Simulation summary

carbon disulfide (P42/mnm) by HSE06+D3 → calculated min. direct gap 4.058 eV
HfSnMgN (Cmcm) by rVV10 → formation energy -0.16 eV atom⁻¹
ZnCdGe2P2As2 (C2), shear strain of +4.5% between the [010] and [100] directions by HSE06 → calculated E_gap 1.12 eV
sodium hydrogen selenide (P4/nmm), fixed NaHS cell by HSE06+D3 → lowest photon energy hν with α ≥ 10 μm⁻¹ 5.526 eV, optical reflectance for 589 nm light 9.562 %, refractive index at a wavelength of 589 nm 1.895, absorption index k at 589 nm 0.000, refractive index at a wavelength of 193 nm 2.635, absorption index k at 193 nm 0.730
Au2BiScSe4 (Amm2) by GGA-PBEsol → lowest photon energy hν with α ≥ 10 μm⁻¹ 1.271 eV, optical reflectance for 589 nm light 44.49 %, refractive index at a wavelength of 589 nm 3.964, absorption index k at 589 nm 1.980, refractive index at a wavelength of 193 nm 1.608, absorption index k at 193 nm 1.654
Co2Ru2GeSi (P4mm), fixed Co2Ni2GeSi cell by r²SCAN → calculated E_gap 0.00 eV
Ba3NbFe2S9 (P-3m1) by r²SCAN → formation energy -1.36 eV atom⁻¹
Mg2In4AlZnSn4 (I222) by r²SCAN → a-axis length 6.483 Å, unit-cell parameter b 6.492 Å, c 14.15 Å, ρ 5.994 g/cm3, average nearest-neighbor distance ⟨dNN⟩ 2.923 Å, minimum distance from In to its nearest neighbors 2.986 Å
SmInTeSe (R3m) by GGA-PBEsol → formation energy -1.03 eV atom⁻¹
Ti2CoPtSi2 (R3m) by PET-OMat-S (machine-learned potential) → formation energy -0.51 eV atom⁻¹
B4NP2As (P3m1) by HSE06 → calculated E_gap 0.60 eV
Zr3Ir2PdZnIn2 (Amm2) by MACE-MPA-0 (machine-learned potential) → V/N 18.7 Å³/atom
Hf2TiS4Se2 (P-3m1) by HSE06+D3(BJ) (remark: doubtful) → calculated E_gap 0.42 eV
Ni5Ag3 (Pmm2) by MACE-MPA-0 (machine-learned potential) → formation energy 0.26 eV atom⁻¹
NaO2Cl (Cmcm) by GGA-PBEsol → lowest zone-center optical phonon frequency (negative if imaginary) -78.24 cm⁻¹, average high-frequency dielectric constant 2.775, direction-averaged n(0) 1.666
Rh5Ni (P-3m1) by HSE06 → formation energy -0.05 eV atom⁻¹
Mo2Cr2C3 (C2/m) by SevenNet-l3i5 (machine-learned potential) → bulk modulus K 133 GPa
SiHBr3 (P63) by LDA → directionally averaged hole effective mass (harmonic mean) 2.339 m0
Ni2CoAl3 (P4/mmm) by r²SCAN → V/N 11.6 Å³/atom
C15 ZrFe2 (Fd-3m), -1.5% biaxial strain in the (001) plane by AM05 → magnetic moment per atom 0.96 μ_B/atom [measured: ZrFe2 (Fd-3m): net moment = 1.15 μB/atom (at 4.2 K, from the saturation magnetisation, on a single crystal)]
δ-Ni2Al3 by TM → formation energy -0.56 eV atom⁻¹ [measured: formation enthalpy = -67.5 kcal/mol (298 K)]
trimanganese silicide (Fm-3m), +1% biaxial strain parallel to (001) by r²SCAN → magnetic moment per atom 1.77 μ_B/atom
CrMg6 (Fm-3m) by revTPSS (remark: not the ground state) → V/N 23.0 Å³/atom
Y2ScAlN4 (C2/m), +1% [010] uniaxial strain by GGA-PBEsol → elastic strain energy 1.042 meV/atom, uniaxial tensile stress (negative in compression) 2.786 GPa
Ni4Mn3Fe (I4/mmm) by r²SCAN (remark: doubtful: it relaxed to a cell whose proportions differ from the given one's by over 8%) → formation energy -0.21 eV atom⁻¹
GaAl2P3 (P3m1) by GW (G0W0 from PBE) → calculated E_gap 2.24 eV
NbPtCu4 (F-43m), +3.6% biaxial strain parallel to (001) by BLYP → calculated E_gap 0.00 eV
BaSrAl2F10 (C2), fixed BaSrGa2F10 cell by sX-LDA → calculated min. direct gap 8.776 eV
Fe6SiN2 (P-31m), pressure: 15 GPa by optB86b-vdW → electronic density of states near the Fermi level (within about 0.2 eV) 1.021 states/eV per atom, spin polarization ratio near the Fermi energy -35.53 %, max. atomic spin moment ms 1.244 μ_B
Zn2Sn2BiAsSb2 (P1), uniaxial ε_[001] = +2.4%, ε⊥ = 0 by GGA-PBEsol → electronic density of states near the Fermi level (within about 0.2 eV) 0.053 states/eV per atom, elastic strain energy 4.208 meV/atom, uniaxial tensile stress (negative in compression) 1.888 GPa
YGa3N4 (Pmm2) by GGA-PBEsol → calculated min. direct gap 1.723 eV
MnAl2Ga (P63/mmc), spins up-up-down-down by GGA-PBEsol → electronic density of states near the Fermi level (within about 0.4 eV) 0.779 states/eV per atom, max. atomic spin moment ms 1.186 μ_B, energy relative to the ferromagnetically initialized state 9.632 meV per Mn atom